| Compound | Symmetry | System | measured | Theory | Remark | Result |
|---|---|---|---|---|---|---|
| cubic SiV3 | - | +1% biaxial strain in the (111) plane | unstrained SiV3 (Pm-3n): volume 13.15 Å³/atom (diffraction) | DFT-LDA | - | cell volume per atom 12.4 Å³/atom |
| BiIn6Sb5 | P-4m2, no. 115 | - | - | DFT (PBE) | - | lowest optical phonon frequency at Γ (imaginary shown as negative) 24.77 1/cm |
| NbO4W | I-4m2, no. 119 | +1.6% biaxial strain in the (001) plane | - | r2SCAN meta-GGA | - | strain along the (001) plane normal -0.388 % |
| C3Nb4Ta2 | P-3m1, no. 164 | -1.5% uniaxial strain along [1-100] | - | rev-vdW-DF2 | doubtful: the k-mesh, or the interpolation on it, may be too coarse | D(E) averaged from about 0.2 eV below to about 0.2 eV above EF 0.378 states/eV per atom |
| Cu2InAlO4 | C2/m | +1% uniaxial strain along [100] | - | DFT (PBEsol) | - | cell volume per atom 11.8 Å³/atom |
| S9SeSn5 | - | nanosheet, +2% biaxial strain in its plane | - | DFT (PBE) | doubtful | average electron effective mass 0.38 m₀ |
| Hf2O12Si2SnZr | C2, no. 5 | -1% uniaxial strain along [010] | - | DFT-LDA | - | E_strained − E_unstrained 0.269 meV per atom; axial stress under uniaxial loading (tensile positive) -0.386 GPa |
| CuTiF6 | P-1 | - | - | DFT (PBEsol) | - | cell volume per atom 13.2 Å³/atom |
| BiSbO4 | Cmmm | +0.8% uniaxial strain along [010] | - | DFT (PBE) | - | E_strained − E_unstrained 0.489 meV per atom; axial stress under uniaxial loading (tensile positive) 1.605 GPa |
| FeRu | P4/mmm, no. 123 | - | - | SevenNet-l3i5 (machine-learned potential) | without LO-TO splitting | highest optical phonon frequency at Γ 303 1/cm |
| HfSiO4 | Cmmm | - | HfSiO4 (I41/amd): formation enthalpy -2050 kJ/mol (powder, 298 K, drop solution calorimetry) | DFT (PBEsol) | - | ΔEf -2.95 eV/atom |
| Ag3Zn | Cmmm, no. 65 | - | - | revPBE | - | lowest optical phonon frequency at Γ (imaginary shown as negative) 43.86 1/cm |